{"compound": "soddyite (U2SiO8·2H2O)", "method": "r2SCAN meta-GGA", "V/N [Å^3/atom]": 12.7, "measured": "volume 12.83 Å³/atom (diffraction)"}
{"compound": "At2HgO6", "space_group": "P21", "method": "r2SCAN meta-GGA", "V/N [Å^3/atom]": 15.3}
{"compound": "O4PdRu", "space_group": "P21/c", "method": "r2SCAN meta-GGA", "V/N [Å^3/atom]": 10.6}
{"compound": "Ir2SeTe3Y6", "space_group": "C2/m", "method": "r2SCAN+rVV10", "V/N [Å^3/atom]": 26.7}
{"compound": "CoIn3Pt12", "space_group": "P4/mmm", "method": "r2SCAN meta-GGA", "V/N [Å^3/atom]": 15.8}
{"compound": "BaIrRuSi2", "space_group": "I-4m2", "method": "r2SCAN meta-GGA", "V/N [Å^3/atom]": 20.4}
{"compound": "O10Pb2Se3V", "space_group": "P21/c", "method": "r2SCAN+U", "V/N [Å^3/atom]": 14.9}
{"compound": "Cl11CsSn5", "space_group": "C2/m", "method": "r2SCAN+rVV10", "V/N [Å^3/atom]": 29.6}
{"compound": "CsNa2Y2(BO3)(PO4)2", "space_group": "Cmcm", "method": "r2SCAN meta-GGA", "V/N [Å^3/atom]": 14.5}
{"compound": "Co2FeGd2", "space_group": "Immm", "method": "r2SCAN meta-GGA", "V/N [Å^3/atom]": 18.4}
{"compound": "CoPO4 (cobalt(III) phosphate)", "space_group": "Pna21", "method": "r2SCAN+U", "V/N [Å^3/atom]": 14.7}
{"compound": "C16H12N2O", "space_group": "P21", "method": "r2SCAN+rVV10", "V/N [Å^3/atom]": 8.8}
{"compound": "Cu4La3P4", "space_group": "Immm", "method": "r2SCAN meta-GGA", "V/N [Å^3/atom]": 18.3}
{"compound": "Sr2PtAu3In4", "space_group": "P-4m2", "method": "r2SCAN meta-GGA", "V/N [Å^3/atom]": 24.7}
{"compound": "BiSb2Y3", "space_group": "Immm", "method": "r2SCAN+rVV10", "V/N [Å^3/atom]": 30.1}
{"compound": "As4Pd3Sr2Zr", "space_group": "P-4m2", "method": "r2SCAN meta-GGA", "V/N [Å^3/atom]": 21.0}